Simulation summary

At the DFT-PBEsol level, Al3As2P (P63mc) shows an energy of formation of -0.47 eV/atom.
At the PBEsol+D3(BJ) level, α-LaS2 (P21/c) shows a volume of 21.4 Å³/atom. Measurements on LaS2 (Pnma) find a volume of 22.93 Å³/atom (diffraction).
At the DFT-PBEsol level, BaNiBiO6 (P312) (on the lattice of BaPtBiO6) shows a net moment of 0.11 μB/atom.
At the hybrid DFT (HSE06) level, CsH2IS (Pmma) (on the lattice of RbH2SI) shows a theoretical smallest direct gap of 5.013 eV.
According to hybrid DFT (HSE06), AgHfInZn (P4mm) has a lowest optical phonon at the zone centre (negative if imaginary) of 77.80 cm⁻¹.
According to PET-OMat-S (machine-learned potential), ordered In0.8Al0.2N (I-4m2) (remark: without LO-TO splitting) has a top optical phonon of 614 cm-1.
At the r2SCAN+rVV10 level, BiSc3Se4Te2 (Cm) (remark: without LO-TO splitting) shows a top optical phonon of 275 cm-1.
At the DFT-PBEsol level, BeCu2GeTe4 (I-4) shows a bulk modulus of 59 GPa.
According to DFT (r2SCAN), Au5Cr (Cmmm) (-1.5% biaxial strain in the (001) plane) has a lattice constant a of 4.093 Å, a lattice constant b of 12.12 Å, a lattice constant c of 4.125 Å, a density of 16.83 g/cm³, a mean distance to the nearest neighbour of 2.850 Å and a shortest distance from Cr to its first shell of neighbours of 2.845 Å.
At the DFT-PBEsol level, AsRhSe (P213) (-1.5% biaxial strain in the (111) plane) shows a volume of 17.0 Å³/atom.
At the HISS level, MgRhZr2 (P4mm) shows a volume of 19.6 Å³/atom.
According to hybrid DFT (HSE06), As2LiTi6 (P-62m) has an elastic constant C33 of 191.1 GPa, an elastic constant C44 of 102.3 GPa, a Poisson's ratio (Hill average) of 0.232, a longitudinal speed of sound in a polycrystal of 6.922 km/s, a transverse speed of sound in a polycrystal of 4.090 km/s and an elastic Debye temperature of 540.5 K.
At the hybrid DFT (HSE06) level, K2Se4TlV (I-42m) shows a lattice constant a of 8.014 Å, a lattice constant c of 7.799 Å, a density of 4.306 g/cm³, a mean distance to the nearest neighbour of 2.637 Å, a shortest distance from K to its first shell of neighbours of 3.307 Å and a longest distance from K to its first shell of neighbours of 3.307 Å.
According to hybrid DFT (HSE06), ScAl2N3 (P-6m2) has a volume of 11.0 Å³/atom.
At the DFT-PBEsol level, HfLaO6Sb (P312) (remark: without LO-TO splitting) shows a top optical phonon of 643 cm-1.
According to hybrid DFT (HSE06), CsIn3Br4 (Cmmm) has a theoretical band gap of 2.49 eV.
According to DFT-PBEsol, NbPtTi2 (Fm-3m) has an energy of formation of -0.57 eV/atom.
According to hybrid DFT (HSE06), GeMgZr2 (P4/mmm) has an elastic constant C13 of 80.11 GPa, an elastic constant C33 of 127.5 GPa, an elastic constant C44 of 85.10 GPa, a Poisson's ratio (Hill average) of 0.287, a longitudinal speed of sound in a polycrystal of 5.248 km/s and a transverse speed of sound in a polycrystal of 2.867 km/s.
According to hybrid DFT (HSE06), AgGe2IrSr (I-4m2) has a volume of 20.1 Å³/atom.
At the hybrid DFT (HSE06) level, AcO6ScTe (P312) (+2% uniaxial strain along [0001], other dimensions held) shows a theoretical smallest direct gap of 4.839 eV, an energy relative to the unstrained cell of 2.910 meV/atom and a uniaxial stress, positive in tension of 3.161 GPa.
At the DFT (r2SCAN) level, ordered KIn0.5Ga0.5H2 (Amm2) (remark: without LO-TO splitting) shows a top optical phonon of 1622 cm-1.
At the hybrid DFT (HSE06) level, cesium hexachloroantimonate (R-3) shows a theoretical smallest direct gap of 3.471 eV.
At the r2SCAN+rVV10 level, GaAl3SeTe5 (Pm) shows a density of 4.954 g/cm³, a mean distance to the nearest neighbour of 2.563 Å, a lattice constant a of 7.103 Å, a lattice constant b of 4.023 Å, a lattice constant c of 10.53 Å and a β of the conventional cell of 104.8 °.
At the hybrid DFT (HSE06) level, CdLi2S3SeSn (Cm) shows a theoretical band gap of 2.69 eV.
According to HISS, CsF6GeLi (P312) (-3% biaxial strain in the (0001) plane) has a lowest optical phonon at the zone centre (negative if imaginary) of 50.88 cm⁻¹.
At the DFT (LDA) level, magnesium cyanamide (R-3m) shows a volume of 10.6 Å³/atom.
At the SevenNet-0 (machine-learned potential) level, Ir2RhCu (I-4m2) shows a lowest optical phonon at the zone centre (negative if imaginary) of 112.6 cm⁻¹.
According to DFT-PBEsol, ordered Cd0.8Zn0.2Se0.2Te0.8 (I-4m2) has a theoretical smallest direct gap of 0.588 eV.
According to SevenNet-l3i5 (machine-learned potential), Pb2Rb2Se4Sr (C2/m) has a shear modulus (Hill average) of 4.83 GPa, a Young's modulus (Hill average) of 13.14 GPa, a Poisson's ratio (Hill average) of 0.359, a longitudinal speed of sound in a polycrystal of 2.117 km/s, a transverse speed of sound in a polycrystal of 0.993 km/s and an elastic Debye temperature of 99.67 K.
At the DFT (r2SCAN) level, Na2MgI4 (I4/mmm) shows a lowest optical phonon at the zone centre (negative if imaginary) of -62.49 cm⁻¹, a mean electronic relative permittivity of 3.277, a long-wavelength refractive index (mean over directions) of 1.810 and a birefringence (extraordinary less ordinary index) of -0.023.
At the DFT-PBEsol level, InMg3Pd3 (R-3m) shows a volume of 17.9 Å³/atom.
According to r2SCAN-L, MoNb2Zn (P4/mmm) has a density of states within about 0.2 eV of the Fermi level of 0.508 states/eV per atom.